Calculations on TaTi3Si4 (Pmmm) (-0.8% uniaxial strain along [100]) with LDA yield a volume per atom of 14.2 Å³/atom.
With MEAM (force field), we obtain for MoPt2-type VPt₂ a volume per atom of 14.4 Å³/atom. In experiments on it, the volume is 14.39 Å³/atom (diffraction).
Calculations on Sb2S3 (R-3m) with revPBE+D3 yield a volume per atom of 24.7 Å³/atom. As measured, Sb2S3 (Pnma) has a volume of 24.16 Å³/atom (diffraction).
With PET-MAD-S 1.6 (machine-learned potential), we obtain for quartz (SiO₂) (P3₂21, No. 154) ((0001) in-plane biaxial strain of +1%) a volume per atom of 12.9 Å³/atom. In the lab, unstrained SiO2 (P3121) shows a volume of 12.58 Å³/atom (diffraction).
Calculations on AlPS₄ (I4̄, No. 82) with PBEsol yield a volume per atom of 22.0 Å³/atom. When AlPS4 (P222) is measured, the volume is 23.99 Å³/atom (diffraction).
Calculations on MoWN2 (P-6m2) (+1.6% biaxial strain in the (10-10) plane) with PBEsol yield a volume per atom of 10.2 Å³/atom.
Calculations on Hf₃Zr₄N₇ (C2/m, No. 12) with PBE yield a volume per atom of 11.9 Å³/atom.
Calculations on MnZn₃ (P4/mmm, No. 123) ((001) in-plane biaxial strain of +1.6%) with PBEsol yield a volume per atom of 13.2 Å³/atom. Experiment gives unstrained MnZn3 (Pm-3m) a volume of 14.38 Å³/atom (diffraction).